Calculated properties

| crystal | space group | system | method | result | measured |
|---|---|---|---|---|---|
| CdPb3SeTe3 | Pmmm, orthorhombic | - | DFT-PBE | V/N 33 Å³/atom | - |
| anti-CdI2-type dititanium oxide | - | -1.5% equibiaxial strain in (0001) | DFT-PBE | perpendicular strain ε_⊥ along the (0001) normal 1.049 % | - |
| Nb6TiN7 | R-3m, rhombohedral | - | PET-OMat-S (machine-learned potential) | V/N 11 Å³/atom | - |
| Ag3In2Sn | P4/mmm | - | DFT (LDA) | V/N 20 Å³/atom | - |
| Ti2ZrHf3N6 | Pm, monoclinic | +1.5% equibiaxial strain in (001) | LAK | DOS near E_F (about ±0.4 eV) 0.362 states/eV per atom | - |
| hafnium germanate | P2_1/c, monoclinic | - | HSEsol | calculated smallest valence-to-conduction band gap at the same k-point 4.003 eV | - |
| Ti2NBr | P-6m2, hexagonal | -1% equibiaxial strain in (0001) | PET-OMat-S (machine-learned potential) | energy difference ΔE with respect to the unstrained lattice 3.029 meV per atom; mean in-plane stress (negative in compression) -3.652 GPa | - |
| MoW3Se6Te2 | Pmm2, orthorhombic | - | PBE+D3(BJ) | calculated band gap 0.8 eV | - |
| cubic hafnium(IV) nitride | I-43d, cubic | - | DFT-PBEsol | lattice constant a 6.631 Å; calculated density 13.48 g/cm^3; mean nearest-neighbor separation 2.202 Å | a = 6.702 Å (powder), density 13.06 g/cm³ (cubic (c-Hf3N4)) |
| Al2GaIn4As7 | R3m, rhombohedral | - | MACE-MPA-0 (machine-learned potential) | heat of formation -0.3 eV per atom | - |
| Ru2CaSrO6 | I-42m, tetragonal | -0.8% equibiaxial strain in (001) | DFT-PBEsol | calculated band gap 0.0 eV | - |
| EuCoO2 | Pbam | - | PBE+U | maximum local spin moment 6.690 Bohr magnetons | - |
| CoTiSi | P-62m, hexagonal | -4.5% equibiaxial strain in (0001) | SCAN | calculated band gap 0.0 eV | - |
| Sn3HfO8 | Cmmm, orthorhombic | - | SCAN | harmonic mean of the directional hole effective masses 0.988 m₀ | - |
| MoW2TaC4 | Amm2, orthorhombic | using the TaW2MoN4 cell parameters | DFT (r2SCAN) | mean nearest-neighbor separation 2.192 Å; C-site bond length averaged over the 6 nearest neighbours 2.201 Å | - |
| VPtGeSi | Pm, monoclinic | - | DFT-PBE | heat of formation -0.4 eV per atom | - |